How well do first-principles methods describe NbP2O7 (Pa-3)?

### Lattice constant a
| source | value | notes |
|---|---|---|
| DFT (PBEsol) | 8.354 Å | calculated |
| measured | 8.083 Å | diffraction |